First-principles data

According to HSE, BaCu3O4 [Cmmm] (+3% biaxial strain in the (010) plane, other dimensions held) (remark: doubtful) has a highest spin magnetic moment among all atomic sites of 0.650 Bohr magnetons.
At the r²SCAN level, Ba2SrMn2O8 [R-3m, No. 166] ((0001) plane strained biaxially by +0.75%) shows a highest spin magnetic moment among all atomic sites of 1.539 Bohr magnetons, a total energy per atom referenced to zero strain of 0.698 meV/atom and an average in-plane stress (tensile positive) of 0.983 GPa.
At the LDA (VWN) level, MnZnSe2 [P-4m2, No. 115] (remark: not the ground state) shows a highest spin magnetic moment among all atomic sites of 4.060 Bohr magnetons.
At the HSE level, CoSnCl5F [P1, No. 1] shows a highest spin magnetic moment among all atomic sites of 2.696 Bohr magnetons.
According to HISS, NaTbO2 [I41/amd] has a highest spin magnetic moment among all atomic sites of 5.908 Bohr magnetons.
According to r2SCAN+rVV10, BeMn3Te4 [P3m1] (remark: not the ground state) has a highest spin magnetic moment among all atomic sites of 4.459 Bohr magnetons.
At the r2SCAN-L level, YFeB2O6 [R-3, No. 148] (remark: not the ground state) shows a highest spin magnetic moment among all atomic sites of 4.066 Bohr magnetons.
At the HSE level, ruthenium(III) bromide (RuBr3) [C2/m, No. 12] shows a highest spin magnetic moment among all atomic sites of 0.853 Bohr magnetons. Experiment gives RuBr3 (BiI3-type honeycomb, R-3) an ordered moment of 0.74 μB (for Ru, 3 K, neutron powder diffraction).
At the SCAN level, L12 Pt3Ni [Pm-3m] shows a highest spin magnetic moment among all atomic sites of 1.015 Bohr magnetons.
At the HSE06+D3(BJ) level, copper metasilicate (CuSiO3) [Pmma, No. 51] (+1.5% uniaxial deformation along [010]) (remark: not the ground state) shows a highest spin magnetic moment among all atomic sites of 0.779 Bohr magnetons, a total energy per atom referenced to zero strain of 2.903 meV/atom and an applied uniaxial stress (σ > 0 for tension) of 5.519 GPa.
At the rSCAN level, VMnGa2 [F-43m, No. 216] (using the VMnAl2 cell parameters) (remark: doubtful) shows a highest spin magnetic moment among all atomic sites of 2.733 Bohr magnetons.
At the GGA-PBEsol level, IrRuPt2O8 [Immm, No. 71] (remark: doubtful: two programs disagree under PBEsol) shows a highest spin magnetic moment among all atomic sites of 0.301 Bohr magnetons.
At the rev-vdW-DF2 level, α-molybdenum trichloride shows a highest spin magnetic moment among all atomic sites of 1.757 Bohr magnetons.
At the DFT-LDA level, NaLi2MoF6 [R-3, No. 148] (uniaxial ε_[0001] = +3%, ε_⊥ = 0) shows a highest spin magnetic moment among all atomic sites of 2.506 Bohr magnetons.
According to PBEsol+SOC, BaSrCaFeO5 [Imm2, No. 44] (external pressure of 8 GPa) (remark: doubtful) has a highest spin magnetic moment among all atomic sites of 1.871 Bohr magnetons.
At the HSEsol level, CsLiMnTe2 [I-4m2, No. 119] ((001) plane strained biaxially by +1.6%) (remark: not the ground state) shows a highest spin magnetic moment among all atomic sites of 4.629 Bohr magnetons, a total energy per atom referenced to zero strain of 2.190 meV/atom and an average in-plane stress (tensile positive) of 0.675 GPa.